Simulation summary

We ran MACE-MPA-0 (machine-learned potential) on PdTi3Ge2Si2 (Pm) and found that its average volume per atom is 16 Å³/atom.
When YSc7N8 (P2/m) (ε_biax = -1.5% in the (001) plane) is calculated with PBEsol, the average volume per atom is 11 Å³/atom.
We ran WC on Al3PAs2 (Cc) and found that its average volume per atom is 22 Å³/atom.
We ran rigid-ion Morse (force field) on MgGeO3 (R32) (at 2 GPa) and found that its average volume per atom is 10 Å³/atom. Measurements on MgGeO3 (C2/c) at ambient pressure find a volume of 10.88 Å³/atom (293 K, diffraction).